With HSE03, we obtain for YScAl2N4 (Pmm2) (-1% biaxial strain in the (001) plane) a calculated minimum direct band gap of 1.726 eV.
When Al0.5In0.5N (alloy, wurtzite, P63mc) is measured, the optical gap is 2.56 eV (film, sputtered on sapphire, degenerate n-type 10^20-10^21 cm-3, Burstein-Moss shifted). With HSE06@PBE, we obtain for InAlN2 (Cm) a calculated minimum direct band gap of 2.274 eV.
Calculations on In3GaS6 (R3) (+3% biaxial strain in the (0001) plane) with GW (G0W0@PBE) yield a calculated minimum direct band gap of 0.799 eV.
Experimentally, BaTiO3 (tetragonal, P4mm) at ambient pressure has a smallest direct gap of 3.13 eV (single crystal, 298 K, from k^2 extrapolation, optical absorption edge). Calculations on orthorhombic BaTiO3 (at 5 GPa) with GW (G0W0@PBE) yield a calculated minimum direct band gap of 3.551 eV.
With HSE06@PBE, we obtain for CdZnTe2 (Cm) (+1.5% biaxial strain in the (001) plane) a calculated minimum direct band gap of 1.562 eV.
As measured, RbI (rocksalt, Fm-3m) at ambient pressure has a band gap of 6.1 eV. Calculations on RbI (P63/mmc) (at 1 GPa, started as P63/mmc) with DFT-PBEsol yield a calculated minimum direct band gap of 3.849 eV.
Calculations on HgBe2S3 (P63mc) with DFT (LDA) yield a calculated minimum direct band gap of 0.872 eV.
Calculations on a 2D slab of BiSbTe3 (-1.5% uniaxial strain in its plane, at right angles to a shortest lattice vector) with PBE+D4 yield a calculated minimum direct band gap of 0.985 eV.